Experiment gives unstrained SiC (3C, F-43m) a hole mass of 0.45 m_e. According to DFT (PBEsol), 3C-carborundum (F4̄3m) (+1% uniaxial strain along [110]) has an orientationally averaged effective hole mass (harmonic average) of 0.489 m0, an E_strained − E_unstrained of 1.282 meV/atom and an axial stress under uniaxial loading (tensile positive) of 4.428 GPa.
According to DFT (PBEsol), Ti₃RuOs₂ (P3̄m1) has a K_0 of 259 GPa.
In the lab, YSeF (Pnma) shows a volume of 21.28 Å³/atom (diffraction). At the PET-OMat-S (machine-learned potential) level, yttrium selenide fluoride (YSeF) (R3̄m) shows a V/N of 22.3 A^3/atom.
Experiment gives LiF (Fm-3m) a thermal conductivity of 11.3 W/(m K) (cubic). According to DFT (PBEsol), rock-salt lithium fluoride (remark: doubtful) has an average lattice thermal conductivity at 300 K of 14.37 W/mK and an orientation-averaged phonon thermal conductivity at 300 K for isotopically pure material of 14.46 W/mK.
According to DFT (LDA), HfNi₂Si₂ (I4/mmm) has an electronic DOS in a window of about ±0.2 eV centered on the Fermi energy of 0.506 states/eV per atom.
According to DFT (LDA), CaCu5-type SrCu₅ (remark: without LO-TO splitting) has a highest phonon wavenumber at q = 0 (without LO–TO splitting) of 268 cm^-1.
As measured, unstrained BN (hexagonal, P63/mmc) has a band gap of 5.97 eV (single crystal). At the hybrid DFT (HSE06) level, boron nitride (BN) (Fmm2) (+0.5% biaxial strain in the (010) plane) shows a calculated band gap E_g of 4.64 eV.
According to DFT (LDA), Ca₂AsCl (R3̄m) has a formation energy per atom of -1.79 eV per atom.